DFT results

formula & symmetry & case & method & atomic volume [Å^3/atom] & measured \\
\hline
MnFe$_3$Ni$_4$ & P2/m, monoclinic & (001) plane strained biaxially by +0.75% & DFT (PBEsol) & 10.9 & - \\
bcc Au & - & - & DFT (PBE) & 18.3 & Au (Fm-3m): volume 16.88 Å³/atom (293 K, diffraction) \\